DFT (r2SCAN) predicts that TaAl [P4/nmm, no. 129] (at the lattice parameters of WAl) has an average DOS within approximately ±0.2 eV of the Fermi level of 0.690 states/eV per atom, a Fermi velocity averaged over the Fermi surface of 4.872 10⁵ m/s, a free-carrier plasma energy averaged over all directions of 5.673 eV, an unscreened plasma energy in the basal plane of 6.163 eV, a c-axis Drude plasma frequency of 4.538 eV and a ρ × λ (directional average) of 8.110 10⁻¹⁶ Ω m².
DFT (r2SCAN) predicts that La2PtPdP2 [P-6m2, no. 187] ((0001) biaxial strain, ε = -2%) (remark: doubtful) has a total energy per atom referenced to zero strain of 14.18 meV per atom.
HISS predicts that CuScSe2 [P4/mmm, no. 123] has a calculated electronic band gap of 0.0 eV.
DFT-PBEsol predicts that Cu3SbS2Te2 [Cmm2, no. 35] (at the lattice parameters of Cu3VS2Te2) (remark: without LO-TO splitting) has a top zone-centre optical mode of 276 1/cm.
DFT-PBEsol gives Nb2MnVPt4 [Cmmm] a K_0 of 250 GPa.
DFT (r2SCAN) predicts that HfNb2 [Cmcm, no. 63] (at the lattice parameters of TiNb2) has a softest optical mode frequency at q = 0 (negative if unstable) of 78.10 1/cm.
PET-OMat-S (machine-learned potential) gives CaEr2S3 [P-3m1, no. 164] (remark: without LO-TO splitting) a top zone-centre optical mode of 302 1/cm.
In experiments on unstrained GaTaO4 (P2/c), the band gap is 4.61 eV (powder, diffuse reflectance). hybrid DFT (HSE06) predicts that wolframite-type GaTaO4 [P2/c, no. 13] ([100] axis strained by +1%, remaining dimensions unchanged) has a calculated electronic band gap of 5.2 eV.
hybrid DFT (HSE06) predicts that La3Al2 [Immm] has a volume of 29 Å³/atom.
hybrid DFT (HSE06) predicts that TaAuCo [P63/mmc, no. 194] has a calculated electronic band gap of 0.0 eV.
DFT (LDA) gives LaAgSi [I41md, no. 109] a volume of 23 Å³/atom.
BEEF-vdW gives TiNi6In [P4/mmm] a formation energy per atom of -0.3 eV atom⁻¹.